Simulation summary

formula, symmetry, case, functional, remark, result, measured
L12 CrPt3, Pm-3m, -1.5% biaxial strain in the (001) plane, BEEF-vdW, -, net magnetization 0.7 μ_B/atom, "unstrained CrPt3 (Cu3Au type, Pm-3m): saturation moment per atom = 0.545 μB (0 K, ordered state)"
ordered Mg0.5Hg0.5S, #156, -, r²SCAN, -, minimum optical phonon frequency ω_min at the Γ point (imaginary modes negative) 21.45 cm⁻¹, -
TaNb5S6 (tantalum niobium sulfide), #162, (0001) plane strained biaxially by +2%, r2SCAN+SOC, doubtful, E_strain 10.90 meV/atom, -
YLuSi2O7, C2, -, mBEEF, -, V/N 13 Å³/atom, -
TaNb3AsN3, #25, -, PBEsol, -, D(E) averaged from about 0.2 eV below to about 0.2 eV above EF 0.431 states/eV per atom; G_VRH 107.8 GPa; Young's modulus (Voigt–Reuss–Hill average) 284.6 GPa; Voigt-Reuss-Hill Poisson ratio ν_VRH 0.321; isotropic aggregate VP 6.470 km/s; shear sound speed (polycrystalline) 3.325 km/s, -
HfRh, Cmcm, -, HSE06, doubtful: it includes the strain energy of another functional's geometry, formation energy from the elements -1.0 eV/atom, HfRh (Pm-3m): formation enthalpy = -192 kJ/mol (give or take 0.023)
Sr2TeBr2, #166, [0001] axis strained uniaxially by +0.75%, rev-vdW-DF2, -, minimum optical phonon frequency ω_min at the Γ point (imaginary modes negative) 54.05 cm⁻¹, -
Pt2B (platinum boride), #194, -, PBEsol+SOC, -, D(E) averaged from about 0.2 eV below to about 0.2 eV above EF 0.575 states/eV per atom, -
Ta2WSnTe8 (tantalum tungsten tin telluride), #156, -, vdW-DF-cx, doubtful: it includes the strain energy of another functional's geometry, formation energy from the elements -0.1 eV/atom, -
niggliite (PtSn), -, (11-20) plane strained biaxially by +1.6%, r²SCAN, -, lattice parameter along the a axis 4.166 angstrom; lattice parameter c 5.565 angstrom; mass per unit volume 12.69 g/cm3; mean distance to the closest neighbouring atom 2.759 angstrom; minimum first-shell coordination distance d_min of Sn 2.759 angstrom; d_max from Sn to its first coordination shell 2.764 angstrom, "unstrained PtSn (niggliite, P63/mmc): a = 4.111, c = 5.446 Å; unstrained PtSn (niggliite, nickeline group, P63/mmc): density = 13.18 g/cm³"
Ba3Ti2O7 (barium titanium oxide), #42, -, RS-DDH+SOC, -, calculated min. direct gap 4.377 eV, -
Bi2In2S5O, #1, (010) plane strained biaxially by -0.75%, PBEsol, -, V/N 23 Å³/atom, -
ordered Cd0.75Mg0.25S0.75Te0.25, #156, -, HSE06, -, calculated min. direct gap 1.020 eV, -
intermetallic Mo2IrRh, #123, (001) plane strained biaxially by +2.4%, AM05, -, V/N 15 Å³/atom, -
MgIr2Ga, P4/mmm, -, AM05, -, calculated electronic band gap 0.0 eV, -
MgHgZn2Se4, P-4m2, -4.5% biaxial strain in the (001) plane, HSE06, -, lattice parameter along the a axis 3.963 angstrom; lattice parameter c 12.46 angstrom; mass per unit volume 5.696 g/cm3; mean distance to the closest neighbouring atom 2.487 angstrom; minimum first-shell coordination distance d_min of Mg 2.545 angstrom; d_max from Mg to its first coordination shell 2.545 angstrom, -
full-Heusler MnCo2Si, -, (001) plane strained biaxially by +0.5%, HSE06, -, calculated electronic band gap 0.0 eV, "unstrained MnCo2Si (full-Heusler, Fm-3m): band gap = 0 eV (metallic, no gap)"
intermetallic NbCoNiAl, #216, under 3 GPa pressure, r²SCAN, -, V/N 13 Å³/atom, -
AlB2-type BaGa2, P6/mmm, -, r²SCAN, -, out-of-plane (c-axis) ρλ product 67.99 10⁻¹⁶ Ω m², -
intermetallic HfAuAl, #187, -, r²SCAN, without LO-TO splitting, ω_max(Γ) 336 cm⁻¹, -
V4MgC2Sb, P-6m2, -, HSE06, doubtful: it includes the strain energy of another functional's geometry, formation energy from the elements -0.3 eV/atom, -
4H-zinc monosulfide, -, -, LDA, -, V/N 19 Å³/atom, "volume = 19.81 Å³/atom (4-layer polytype, diffraction)"
ordered Ti3Mo0.5W0.5Ge2, #12, -, r²SCAN, -, mass per unit volume 7.659 g/cm3; mean distance to the closest neighbouring atom 2.680 angstrom; lattice parameter along the a axis 8.463 angstrom; unit-cell edge length b 6.993 angstrom; lattice parameter c 6.629 angstrom; angle between the a and c axes of the conventional cell 108.6 degrees, -
Lu4S (lutetium sulfide), #166, -, HSE06, -, formation energy from the elements -0.8 eV/atom, -
α-anhydrous beryllium sulfate, -, under 4.5 GPa pressure, PBEsol, -, "minimum optical phonon frequency ω_min at the Γ point (imaginary modes negative) 208.2 cm⁻¹; lattice thermal conductivity (κxx + κyy + κzz)/3 at 300 K 21.94 W/m-K; κL (⊥ c, 300 K) 21.59 W/m-K; c-axis κ_lat at 300 K 22.64 W/m-K; isotropic average of the lattice thermal conductivity tensor at 300 K in the absence of isotopic disorder 22.01 W/m-K", -
LiScAlBiO6, #146, [1-100] axis strained uniaxially by -3%, AM05, -, E_strain 5.778 meV/atom; stress along the uniaxial loading direction (positive for tension) -5.526 GPa, -
VTi2SiC4, #156, [11-20] axis strained uniaxially by -1%, HSE06, -, D(E) averaged from about 0.2 eV below to about 0.2 eV above EF 0.199 states/eV per atom; E_strain 0.987 meV/atom; stress along the uniaxial loading direction (positive for tension) -2.689 GPa, -
Al2SSe2, #9, (010) plane strained biaxially by +1%, DD-r2SCANH, -, calculated min. direct gap 4.391 eV, -
ordered GeS1.5Te0.5, #6, -, r²SCAN, -, D(E) averaged from about 0.2 eV below to about 0.2 eV above EF 0.236 states/eV per atom, -
ZrHf2SSe5, #156, -, TM, doubtful: it includes the strain energy of another functional's geometry, formation energy from the elements -1.4 eV/atom, -
intermetallic TiPt2Ni, #123, at the lattice parameters of ZrPt2Ni, PBEsol, -, net magnetization 0.0 μ_B/atom, -
InGaMgO4 (indium gallium magnesium oxide), #74, -, r2SCAN+D4, without LO-TO splitting, ω_max(Γ) 653 cm⁻¹, -